First-principles data

Hf7 O16 Sr2 (space group No. 148) / r2SCAN0 / theoretical least direct gap: 7.54 eV / density: 9.02 g/cm³ / energy above competing phases: 2 meV/atom
Nb4 Si1 Zn1 (space group No. 124) / r2SCAN meta-GGA / volume: 16.5 Å³/atom
Bi1 Pt2 Te3 (space group No. 164), wavelength: 633, thickness: 10 / r2SCAN+rVV10, for the best-conducting or the mean polarisation / energy of the lowest plasmon for the best-conducting or the mean polarisation: 18.37 eV
Cu4 La1 Pd8 (space group No. 139) / r2SCAN meta-GGA / net moment: 0.00 μB/atom
Bi1 O19 Ta7 (space group No. 188) / r2SCAN meta-GGA / volume: 12.5 Å³/atom; vs experiment: volume 12.43 Å³/atom (diffraction)
AgRhS2 (space group R-3m) / HSE06 hybrid DFT / complexity factor of the holes in HSE06: 5.8 / hole mass in HSE06, in the lightest direction: 1.30 mₑ / hole mass in HSE06, in the heaviest direction: 2.32 mₑ / least vertical distance from the holes' band to the next, near its edge, in HSE06: 0.12 eV / assured complexity factor of the holes in HSE06: 5.8 / assured density-of-states mass of the holes in HSE06: 5.92 mₑ
(21-30) Ba3 N8 O6 P6 surface (space group No. 147) / r2SCAN meta-GGA / surface energy: 1.06 J/m2
(3 2 0) ordered Mg0.5Cd0.5Se surface (space group No. 33) / r2SCAN+rVV10 / surface energy: 0.52 J/m2
Ir4 Mg3 Ta1 (space group No. 229) / r2SCAN meta-GGA / net moment: 0.00 μB/atom
Se4 Sn1 Ta2 (space group No. 44) / r2SCAN meta-GGA / bulk modulus: 49 GPa
Ba1 Co1 N2 Sr1 (space group No. 12) / Boltzmann equation in r2SCAN (remark: without scattering by spins) / ratio of the best direction's lattice thermal conductivity to the worst's at 300 K by the Boltzmann equation in r2SCAN: 1.42 / lattice thermal conductivity in its worst direction at 300 K by the Boltzmann equation in r2SCAN: 1.90 W/(m K) / mean lattice thermal conductivity in r2SCAN at 300 K: 2.27 W/(m K)
AlGeTe3 (space group R-3), temperature: 300 / r2SCAN+rVV10 / lattice thermal conductivity along c at 300 K by the Boltzmann equation in r2SCAN: 1.14 W/(m K)
Br6 Hg3 Se2 Zr1 (space group No. 14) / a photodiode's simulation (drift-diffusion, with HSE06's gap and AMSET on r2SCAN's bands) / photodiode bandwidth: 0.84 GHz / bandwidth-efficiency product: 0.84 GHz / saturation current density: 117.7 A/cm² / quantum efficiency at 266 nm: 100 %
CuPdO2 (space group Pmmm) / r2SCAN meta-GGA / largest atomic moment: 0.51 μB / magnetisation: 0.00 T / size of the spin polarisation at Fermi level: 0.00 % / lead of parallel spins over the best other order: -32 meV per magnetic atom
Ba3ZnTa2O9 (barium zinc tantalum oxide) (space group No. 164) / r2SCAN meta-GGA / density: 7.92 g/cm³ / energy above competing phases: -45 meV/atom / cohesive energy: 6.38 eV/atom; vs experiment: density 7.944 g/cm³ (perovskite, theoretical density from lattice constants)
Mn5Co6Al (space group Cmmm), (110) surface / r2SCAN meta-GGA / work function: 4.17 eV
Co1 Si2 Y1 (space group No. 63) / r2SCAN meta-GGA / density: 5.26 g/cm³ / energy above competing phases: -11 meV/atom / states at Fermi level: 0.44 per eV per atom
CdZnTeS (space group R3m) / r2SCAN meta-GGA / density: 5.21 g/cm³ / energy above competing phases: 196 meV/atom / cohesive energy: 2.51 eV/atom
KRhAs (space group P4/nmm) / r2SCAN meta-GGA / product of λ and the phonons' mean square energy in r2SCAN, with any correction for spin-orbit coupling: 98 meV² / logarithmic mean energy of the phonons that couple in r2SCAN, with any correction for spin-orbit coupling: 13.9 meV
Ba1 Bi2 Pb2 (space group No. 166) / r2SCAN meta-GGA / volume: 38.9 Å³/atom
In1 Pd1 (space group No. 221), gap: HSE06, wavelength: 193, period: 100, width: 30, height: 150 / Meep, on r2SCAN / wire-grid extinction ratio at 193 nm: 21.6 dB / wire-grid transmittance at 193 nm: 30 %
Hg2 S3 Zn1 (space group No. 36) / HSEsol / theoretical band gap: 1.22 eV
Ga2VO4 (space group Imma) / r2SCANh / net moment: 0.00 μB/atom
wurtzite magnesium telluride / HSE06 hybrid DFT / lattice thermal conductivity in its best direction at 300 K by the Boltzmann equation in HSE06: 17.16 W/(m K)
As2 Pt2 Sr1 (space group No. 14) / r2SCAN+rVV10, from the Fermi surface / mean plasma frequency: 2.99 eV
lithiotantite (LiTa3O8), temperature: 300 / Boltzmann equation in the hybrid HSE06 / mean lattice thermal conductivity at 300 K by the Boltzmann equation in HSE06: 2.90 W/(m K) / lattice thermal conductivity in its worst direction at 300 K by the Boltzmann equation in HSE06: 2.42 W/(m K) / ratio of the best direction's lattice thermal conductivity to the worst's at 300 K by the Boltzmann equation in HSE06: 1.40 / mean width of the phonons, as a share of their frequency, at 300 K by the Boltzmann equation in HSE06: 3.22 % / share of the lattice thermal conductivity that is tunnelling between modes at 300 K by the Boltzmann equation in HSE06: 20.39 %
Lu1 O4 Y1 (space group No. 156) / HSE06 hybrid DFT / theoretical least direct gap: 5.01 eV
ZnO (space group F-43m) / Boltzmann equation in the hybrid HSE06 / share of the lattice thermal conductivity that is tunnelling between modes at 300 K by the Boltzmann equation in HSE06: 0.66 % / ratio of the best direction's lattice thermal conductivity to the worst's at 300 K by the Boltzmann equation in HSE06: 1.00 / lattice thermal conductivity in its worst direction at 300 K by the Boltzmann equation in HSE06: 59.58 W/(m K) / mean width of the phonons, as a share of their frequency, at 300 K by the Boltzmann equation in HSE06: 0.82 % / mean lattice thermal conductivity in HSE06 at 300 K: 59.6 W/(m K); vs experiment: ZnO (P63mc): thermal conductivity 0.6 W/(cm K)
(1 1 -1) F1 O3 Ti1 Y1 surface (space group No. 12) / r2SCAN meta-GGA / surface energy: 0.82 J/m2
Pd5 Se8 (space group No. 216) / r2SCAN+rVV10 / net moment: 0.00 μB/atom
Ca2Nb2O7 (calcium pyroniobate) (space group No. 12) / r2SCAN meta-GGA / electronic permittivity: 3.37 / lowest optical vibration at Γ: 81 cm⁻¹ / highest vibration at Γ, with the longitudinal shift: 929 cm⁻¹
Pb6Se5 (space group C2/m), (11-2) surface / r2SCAN+rVV10 / surface energy: 0.40 J/m2